[r2SCAN] α-NaVO3 (space group C2/c): formation energy = -2.50 eV/atom [measured: formation enthalpy = -1148 kJ/mol (298 K, Barin's thermochemical tables)]
[r²SCAN+rVV10] Cl4 S2 Sn1 Zn2 (space group P4_2/nmc): formation energy = -1.08 eV/atom
[r2SCAN] ScZrVB6 (space group P-6m2): formation energy = -0.90 eV/atom
[HSE06] Al2 Ge3 Os2 Ru1 (space group P-4n2): formation energy = -0.44 eV/atom
[r²SCANh] Bi4 Ca1 Nb2 O11 Te1 (space group Pmc2_1): formation energy = -2.07 eV/atom
[r2SCAN] distrontium iridium tetroxide (space group P-62m): formation energy = -2.13 eV/atom
[HSE06] CuAu3Ga2Al2Te8 (space group P2): formation energy = -0.38 eV/atom
[r²SCAN+rVV10] As1 O6 Pb1 Si1 (space group P312): formation energy = -1.88 eV/atom
[r2SCAN] Fe3 Ir3 Rh2 (space group P4/mmm): formation energy = -0.03 eV/atom
[r2SCAN] LiZrCoSi (space group F-43m): formation energy = -0.55 eV/atom
[r²SCAN+rVV10] lead(II) selenite (space group R3m): formation energy = -1.12 eV/atom [measured: PbSeO3 (monoclinic, P21/m): formation enthalpy = -1.114 eV/atom (298 K)]
[r2SCAN] Al2 Mg1 Nb4 O10 (space group Pnnm): formation energy = -2.83 eV/atom
[r2SCAN] K1 Na1 O6 Sb2 (space group R-3): formation energy = -1.78 eV/atom
[PBEsol] CaLaH3F2 (space group P-4m2): formation energy = -1.96 eV/atom
[vdW-DF-cx] As1 O3 Sc1 (space group R-3): formation energy = -2.43 eV/atom
[r²SCAN+U] Fe1 La2 Mo1 O6 (space group P2_1/c): formation energy = -2.89 eV/atom